1T-titanium diselenide, -1% biaxial strain in the (0001) plane
functional: LDA
density of states within about 0.2 eV of the Fermi level: 0.331 states/eV per atom
mean Fermi velocity: 4.464 10⁵ m/s

hexagonal perovskite rubidium nickel chloride, +1% uniaxial strain along [0001]
functional: r²SCAN
largest spin moment on one atom: 1.575 μB
energy relative to the unstrained cell: 0.330 meV/atom
uniaxial stress, positive in tension: 0.584 GPa
expt.: unstrained RbNiCl3 (P63/mmc): ordered moment = 1.6 μB (for Ni, extrapolated to 0 K)

zirconium silicate (ZrSiO4) (No. 65)
functional: HSE06@PBE
calculated band gap: 3.4 eV
expt.: ZrSiO4 (I41/amd): band gap = 7.1 eV (estimate from synchrotron-excited luminescence spectra)

tetragonal perovskite calcium manganite
functional: r²SCAN
remark: doubtful: it includes the strain energy of another functional's geometry
formation energy: -2.6 eV per atom
expt.: CaMnO3 (Pnma): formation enthalpy = -1238 kJ/mol (powder)

MnCoPtPd (No. 25)
functional: GGA-PBE
longest distance from Mn to its first shell of neighbours: 2.786 Å

CuMnO2 (No. 2), +3% uniaxial strain along [001], other dimensions held
functional: SevenNet-0 (machine-learned potential)
energy relative to the unstrained cell: 9.832 meV/atom
uniaxial stress, positive in tension: 8.788 GPa

InGa2P2As (No. 156), at 4 GPa
functional: PET-MAD-S 1.6 (machine-learned potential)
lowest optical phonon at the zone centre (negative if imaginary): 44.91 cm⁻¹

ordered Sn1.5Ge0.5C (No. 156)
functional: GGA-PBE
density: 6.138 g/cm³
mean distance to the nearest neighbour: 2.289 Å
lattice constant a: 3.802 Å
lattice constant c: 9.784 Å
mean distance from the Sn site to its first shell of neighbours: 2.275 Å

Si2CGe (No. 31), +3.6% shear strain between [001] and [010]
functional: GGA-PBEsol
density of states within about 0.2 eV of the Fermi level: 0.138 states/eV per atom
energy relative to the unstrained cell: 6.520 meV/atom
shear stress: 3.883 GPa

matlockite (PbFCl) (No. 129), at 6 GPa
functional: GGA-PBEsol
electron effective mass: 0.38 electron masses

IrRu3 (No. 65), at 4 GPa
functional: r²SCAN
calculated band gap: 0.0 eV

ScTaCl8 (No. 3), +2% biaxial strain in the (001) plane
functional: PBE+D3(BJ)
remark: doubtful
lattice constant b: 7.439 Å
lattice constant c: 6.230 Å

Cd5ZnS5Se (No. 3), -1.5% uniaxial strain along [001]
functional: GGA-PBEsol
electron effective mass: 0.11 electron masses

Sc4InN5 (C2/m)
functional: GGA-PBE
volume: 12 Å³ per atom

MnPTe3 (No. 148)
functional: rev-vdW-DF2
density of states within about 0.2 eV of the Fermi level: 0.833 states/eV per atom
spin polarisation near the Fermi level: -55.78 %
largest spin moment on one atom: 1.872 μB

WCrO6 (No. 4)
functional: GGA-PBEsol
mean distance from the Cr site to its 6 nearest neighbours: 1.896 Å